First-principles data

With r2SCAN shifted to the HSE06 gap, we obtain for monoclinic Ca3NCl3 (space group P21/m, no. 11) a refractive index at 589 nm nearly normal to the bc plane of 1.91, a n (λ = 589 nm, E at 6° to c) of 1.92 and a refractive index nb at 589 nm of 1.93.
Calculations on orthorhombic MoP2 (space group Cmc21, no. 36) with r2SCAN (remark: metallic, and in good metals electrons carry most of the heat) yield a Wiedemann–Franz estimate of κe at T = 300 K of 18 W/m·K, a B/G of 1.35, a longitudinal wave velocity of 7.81 km/s, a S-wave velocity VS of 4.77 km/s, a mean sound velocity vm of 5.27 km/s, a TD of 640 K and a κph,min of 1.6 W/m·K.
Calculations on Li8CoO5F (space group P1) with HSE06 yield a maximum absolute local magnetic moment on Co (atomic-sphere integration) of 2.84 Bohr magnetons and a maximum absolute local magnetic moment on O (atomic-sphere integration) of 0.24 Bohr magnetons.
Calculations on EuIrP (space group P213) with r2SCAN yield a bulk modulus B of 117 GPa.
Calculations on orthorhombic HfNbAs (space group Pnma, no. 62) with r2SCAN yield an electric field gradient (EFG) Vzz at hafnium nuclei of 4.89 ×10²¹ V/m², a quadrupole asymmetry parameter for hafnium of 0.69, a Hf NQCC (absolute value) of 398 MHz, a highest Hf NQR frequency of 81.0 MHz, an electric field gradient (EFG) Vzz at niobium nuclei of -5.33 ×10²¹ V/m² and a quadrupole asymmetry parameter for niobium of 0.39.
Calculations on i-MAX Y2Mo4Al3C3 (space group C2/c, no. 15) with r2SCAN yield a ρλ product along the least favorable axis of 33.4 ×10⁻¹⁶ Ω m².
Calculations on tetragonal AgCu2PS4 (space group I-42m, no. 121) with r2SCAN yield a silver 4d occupation number per atom of 9.8, an occupied Ag 4d band centre relative to the VBM of -3.63 eV, a copper 3d occupation number per atom of 9.8, an occupied Cu 3d band centre relative to the VBM of -1.82 eV, a phosphorus 3p occupation number per atom of 2.8 and a sulfur 3p occupation number per atom of 4.7.
Calculations on tetragonal Mg2FeRh4Ge (space group P4/mmm, no. 123) with r2SCAN yield a volume of 14 Å3/atom.
With r2SCAN, we obtain for cubic La4RuIn12 (space group Im-3m, no. 229) a free-carrier plasma frequency of 3.16 eV, a vF,rms of 4.09 ×10⁵ m/s and a ρ·λ of 22.9 ×10⁻¹⁶ Ω m².
With r2SCAN+rVV10, we obtain for monoclinic CsAlTe2 (space group C2/c, no. 15) a mh at 3° to [100] of 0.73 m_e, a m* of holes at 3° from the normal to (001) of 0.88 m_e and a hole effective mass along the b axis of 3.6 m_e.
With r2SCAN+rVV10, we obtain for Ba(AsF6)2 (space group P-1) a modulus of rigidity of 15.5 GPa, an E of 38.6 GPa, a Poisson's coefficient ν of 0.24, a D_calc of 4.38 g/cm3, a hydrostatic bulk modulus of 24.6 GPa and a universal anisotropy index A^U of 1.2.
Calculations on CsBaZnF6 (space group Imma) with r2SCAN yield a Ba NQCC (absolute value) of 69.0 MHz, a highest Ba NQR frequency of 34.6 MHz, an electric field gradient (EFG) Vzz at zinc nuclei of -8.23 ×10²¹ V/m², a quadrupole asymmetry parameter for zinc of 0.04, a Zn NQCC (absolute value) of 24.3 MHz and a highest Zn NQR frequency of 7.28 MHz.
Calculations on rhombohedral Er2Zn17 (space group R-3m, no. 166) with r2SCAN yield a volume of 15 Å3/atom. As measured, Er2Zn17 (R-3m) has a volume of 15.95 Å³/atom (diffraction).
With r2SCAN, we obtain for Ca2Pd3Ga2 (space group C2/m) a volume of 20 Å3/atom.
Calculations on rhombohedral Fe3IrSi4 (space group R3, no. 146) with r2SCAN yield an electric field gradient (EFG) Vzz at iron nuclei of -2.43 ×10²¹ V/m² and a quadrupole asymmetry parameter for iron of 0.49.
With r2SCAN+U+rVV10, we obtain for trigonal TlZnCrCl6 (space group P312, no. 149) a CBM effective mass of 6.90 m_e.